At the HSE06@PBE level, neutral tungsten on the sulfur site in a sheet of WS2 (supercell of 36 atoms) (remark: doubtful) shows a computed largest gap near EF of 1.162 eV.
At the rev-vdW-DF2 level, neutral lithium at an interstitial site in 2H-WTe2 in P63/mmc (supercell of 24 atoms) shows a computed largest gap near EF of 0.591 eV and a computed energy gap between occupied and unoccupied states of 0.000 eV. In the lab, WTe2 (1T', 6-layer polytype) shows a band gap of 0.06 eV (quantum spin Hall monolayer on bilayer graphene/6H-SiC, ARPES).
At the HSE06@PBE level, beta-Si3N4 in P63/m shows a computed largest gap near EF of 5.882 eV and a computed energy gap between occupied and unoccupied states of 5.882 eV. In the lab, Si3N4 (amorphous) shows a band gap of 5.0 eV (298 K).
According to HSE06@PBE, Li3AsO4 in Pmn21 has a computed largest gap near EF of 6.482 eV and a computed energy gap between occupied and unoccupied states of 6.482 eV.
According to rev-vdW-DF2, Te5Se in C2 has a computed largest gap near EF of 0.454 eV and a computed energy gap between occupied and unoccupied states of 0.454 eV.
At the PBEsol0 level, CuPt-ordered InAlP2 in R3m shows a computed largest gap near EF of 2.640 eV and a computed energy gap between occupied and unoccupied states of 2.640 eV. Measurements on Al0.5In0.5P (alloy, F-43m) find a smallest direct gap of 2.69 eV (film, 5 K).
At the HSE06 level, neutral arsenic on the aluminum site (site 1 of 4) in Ga3Al4PAs6 in Cm (supercell of 42 atoms) shows a computed largest gap near EF of 0.691 eV, a computed energy gap between occupied and unoccupied states of 0.346 eV, a M_tot per cell of 0.000 μB and a maximum site-projected spin moment of 0.000 μB.
According to GGA-PBEsol, Na3CuO2 in Ibam has a computed largest gap near EF of 1.216 eV and a computed energy gap between occupied and unoccupied states of 1.216 eV.
According to HSE06, SnSi2Ge3 in I-4m2 (under +1% of biaxial strain in the (001) plane) has a computed largest gap near EF of 0.856 eV and a computed energy gap between occupied and unoccupied states of 0.856 eV.
According to r²SCAN, an antimony-for-tin substitution in BaAg2SnS4 in I222 (site fraction 1/4) has a computed largest gap near EF of 0.666 eV and a computed energy gap between occupied and unoccupied states of 0.000 eV. As measured, undoped BaAg2SnS4 (I222) has a band gap of 1.77 eV (powder, UV-Vis-NIR diffuse reflectance).
According to HSE06@PBE, a neutral vacancy on the oxygen sublattice (site 1 of 6) in HfZr3O8 in Amm2 (supercell of 24 atoms) has a computed largest gap near EF of 3.741 eV and a computed energy gap between occupied and unoccupied states of 2.128 eV.
At the HSE06 level, In4AlP5 in Cm shows a computed largest gap near EF of 1.824 eV and a computed energy gap between occupied and unoccupied states of 1.824 eV. In experiments on Al0.2In0.8P (P63mc), the band gap is 1.8 eV (nanostructure, 300 K, broad cathodoluminescence peak assigned to the shell).
At the rSCAN level, neutral titanium on the strontium site in tetragonal SrTiO3 in I4/mcm (supercell of 40 atoms) (remark: doubtful: the moment doesn't fit the electron count, so bands are partly filled on this k-mesh) shows a computed largest gap near EF of 2.245 eV and a computed energy gap between occupied and unoccupied states of 0.000 eV. Measurements on SrTiO3 (perovskite, I4/mcm) find a band gap of 3.25 eV (single crystal, 8 K, time-gated photoluminescence).
According to HSE06@PBE, a sheet of Sn2S3Se has a computed largest gap near EF of 1.702 eV and a computed energy gap between occupied and unoccupied states of 1.702 eV.
At the r²SCAN level, Sb substituting for Si in Ge3Si3N8 in P-6 (1 in 6) shows a computed largest gap near EF of 1.872 eV and a computed energy gap between occupied and unoccupied states of 0.000 eV.
At the GGA-PBEsol level, a nitrogen-for-oxygen substitution (3-fold site) in SrSnO3 in Imma (site fraction 1/24) (remark: doubtful) shows a computed largest gap near EF of 0.920 eV. As measured, undoped SrSnO3 (Pnma) has a band gap of 4.16 eV.